cubic dipotassium molybdate (#227) / GGA-PBEsol / density 3.262 g/cm3 / avg. NN distance rNN 2.042 Å / unit cell dimension a 9.899 Å / average distance from the K site to its 6 nearest neighbors 2.702 Å [expt.: K2MoO4 (monoclinic, C2/m): density 3.105 g/cm³ (X-ray powder diffraction)]
trigonal titanium molybdenum nitride TiMoN (#156) / GGA-PBEsol / formation energy from the elements -0.98 eV atom⁻¹
antifluorite Li2Se (Fm-3m), at 3 GPa / HSE06@PBE / calculated band gap 3.72 eV
AlSb (F-43m), +3.6% shear strain between [001] and [110] / PBEsol on HSE06 bands+SOC / direction-averaged μe at room temperature 236.6 cm2/V·s / direction-averaged hole drift mobility at room temperature 1012 cm2/V·s [expt.: unstrained AlSb (F-43m): electron mobility 200 cm²/(V s) (295 K, Hall mobility); unstrained AlSb (zincblende, F-43m): hole mobility 400 cm²/(V s) (300 K)]
Pd (Fm-3m) / r²SCAN / unit cell dimension a 3.914 Å / density 11.79 g/cm3 / avg. NN distance rNN 2.768 Å / avg. distance from Pd to its 12 NNs 2.768 Å [expt.: a = 3.87 Å (fcc), density 11.97 g/cm³ (cubic, 273.15 K)]
hexagonal Mo2CSi (#187) / r²SCAN / volume per atom 12.5 Å³/atom
β-lithium antimonide / HSE06@PBE / calculated band gap 1.22 eV [expt.: band gap 1.25 eV (β)]
rutile-type iridium oxide / r²SCAN / c-axis resistivity–mean free path product 16.08 10⁻¹⁶ Ω m²
hexagonal Y-Zn-Sn compound YZnSn (#194) / PET-OMAD-S (machine-learned potential) / formation energy from the elements -0.60 eV atom⁻¹
2H-tin disulfide (#164), -0.8% biaxial strain in the (0001) plane / PBE+D3(BJ) / calculated lowest direct band-gap energy E_dir 1.871 eV [expt.: unstrained SnS2 (CdI2 type, P-3m1): smallest direct gap 2.88 eV (single crystal, forbidden direct transitions, optical absorption)]
delafossite CuAlO2 (R-3m) / SevenNet-l3i5 (machine-learned potential) / polycrystalline shear modulus in the Voigt-Reuss-Hill approximation 72.28 GPa / modulus of elasticity (Hill average) 190.2 GPa / elastic stiffness c11 276.6 GPa / elastic stiffness c12 79.30 GPa / elastic stiffness c13 95.03 GPa / elastic stiffness c33 518.9 GPa
α-cristobalite silica, at 6 GPa / GGA-PBEsol / calculated band gap 5.77 eV [expt.: SiO2 (phase not stated) at ambient pressure: band gap 9.0 eV (indirect)]